Calculated properties

crystal; symmetry; theory; volume per atom [Å^3/atom]; experiment
M'-YTaO4; P2/c; MACE-MPA-0 (machine-learned potential); 12.7; volume 12.25 Å³/atom (diffraction)
ScInF6 (scandium indium fluoride); R-3; r2SCAN; 15.3; -